Compound; Symmetry; System; Method; Remark; Result; experiment
ferroelectric lithium niobate; -; -; LAK; -; "lattice constant a 5.163 Å; lattice constant c 14.066 Å"; a = 5.15, c = 13.867 Å (298 K)
defect chalcopyrite zinc indium telluride; -; at the r2SCAN+rVV10 geometry; G0W0 and the Wannier-Mott model, for the lowest exciton, which may be dark or indirect; with the binding by the Wannier–Mott model; calculated optical gap 1.92 eV; band gap = 1.4 eV (indirect, photoconductivity)
3R-copper aluminum oxide; -; -; r2SCAN+D4; -; volume 9.8 Å³/atom; volume = 10.04 Å³/atom (diffraction)
Heusler-type trimanganese silicide; -; -; AM05; -; volume 10.6 Å³/atom; volume = 11.71 Å³/atom (diffraction)
wolframite InTaO4; P2/c; -; r2SCAN0; -; calculated band gap 6.59 eV; -
Tl4CdI6; P4/mnc, No. 128; -; r2SCAN; -; energy of formation -0.76 eV/atom; -
RbTi2(PO4)3; R-3c; -; rev-vdW-DF2; -; "elastic constant C33 224 GPa; elastic constant C44 80.7 GPa; elastic constant C66 48.6 GPa"; -
chromium; Im-3m, No. 229; -; r2SCAN+D4; -; volume 12.8 Å³/atom; volume = 11.99 Å³/atom (diffraction)
copper(I) thiocyanate; Pbca, No. 61; -; optB86b-vdW; -; "lattice constant a 6.575 Å; lattice constant b 11.014 Å; lattice constant c 7.125 Å"; a = 6.662, b = 10.994, c = 7.224 Å (diffraction, on the paper's own axes)
lithium hydride; Fm-3m, No. 225; at the r2SCAN geometry; r2SCANh; -; calculated least direct gap 4.21 eV; -
olivine lithium nickel phosphate; -; -; MS2; without LO-TO splitting; top optical phonon 1127 cm-1; -
NaInTe2; I4/mcm, No. 140; -; PBEsol; -; "lattice constant a 8.219 Å; lattice constant c 7.145 Å"; a = 8.33, c = 7.27 Å
orthorhombic calcium bromide; -; -; BLYP; -; calculated band gap 4.36 eV; -
ilmenite cobalt titanate; -; -; r2SCAN; -; cohesive energy 6.04 eV per atom; -
CdI2-type titanium dichloride; -; -; vdW-DF2; it relaxed far from the starting structure; volume 23.7 Å³/atom; -
B1 potassium iodide; -; -; HSEsol; -; calculated band gap 4.87 eV; optical gap = 5.8 eV (lowest absorption peak)
FeSi-type manganese monosilicide; -; -; MS2; -; spin moment of Mn 1.02 μB; ordered moment = 0.4 μB (cubic B20, for Mn, helimagnetic ordered state)
chromium(II) sulfide; C2/c, No. 15; -; BEEF-vdW, with its ensemble's spread; -; energy of formation -0.59 eV/atom; formation enthalpy = -155.6 kJ/mol (monoclinic, 298 K)
cubic thallium iodide; -; -; PBEsol; without LO-TO splitting; top optical phonon 32 cm-1; zone-centre TO phonon = 53 cm⁻¹ (CsCl type, infrared absorption)
FeB-type YNi; Pnma, No. 62; -; PBEsol; -; "lattice constant a 7.070 Å; lattice constant b 4.058 Å; lattice constant c 5.407 Å"; a = 7.12 Å (single crystal, single-crystal rotation and Weissenberg X-ray photographs, on the paper's own axes)
full-Heusler Pd2HfGa; -; -; PBE; -; net moment 0.00 μB/atom; -
yttrium dialuminide; Fd-3m, No. 227; -; HSE06+D3; -; lattice constant a 7.732 Å; a = 7.863 Å (powder XRD)
jalpaite Ag3CuS2; -; at the r2SCAN geometry; GLLB-SC; -; calculated band gap 0.43 eV; band gap = 1.05 eV (tetragonal, 298 K, direct, approximate value)
rock salt rubidium chloride; -; -; r2SCAN; -; lattice constant a 6.631 Å; a = 6.58 Å
MgZn2-type ScOs2; -; -; vdW-DF3-opt2; -; energy of formation -0.38 eV/atom; -
zinc blende copper(I) chloride; -; -; vdW-DF2; without LO-TO splitting; top optical phonon 99 cm-1; highest zone-centre phonon = 173 cm⁻¹ (single crystal, 80 K, Raman)
rock salt yttrium nitride; -; -; vdW-DF2; -; volume 15.5 Å³/atom; volume = 14.65 Å³/atom (diffraction)
C14 ScMn2; P63/mmc, No. 194; -; r2SCAN+D3; -; spin moment of Mn 3.29 μB; -
Heusler Co2MnSn; -; -; r2SCAN0; -; "spin moment of Co 1.90 μB; spin moment of Mn 4.21 μB"; ordered moment = 0.75 μB (L2_1, for Co), ordered moment = 3.6 μB (L2_1, for Mn)
monoclinic violet tungsten oxide; -; -; optB88-vdW; -; volume 13.4 Å³/atom; volume = 13.16 Å³/atom (diffraction)
green phase BaTm2CuO5; -; -; PBE+D3; -; "lattice constant a 12.019 Å; lattice constant b 5.601 Å; lattice constant c 7.060 Å"; a = 12.095, b = 5.6, c = 7.06 Å (diffraction, on the paper's own axes)
rhombohedral vanadium sesquioxide; -; -; HSE06; -; calculated band gap 2.05 eV; V2O3 (phase not stated): band gap = 0.6 eV (approximate, insulating phase below about 150 K)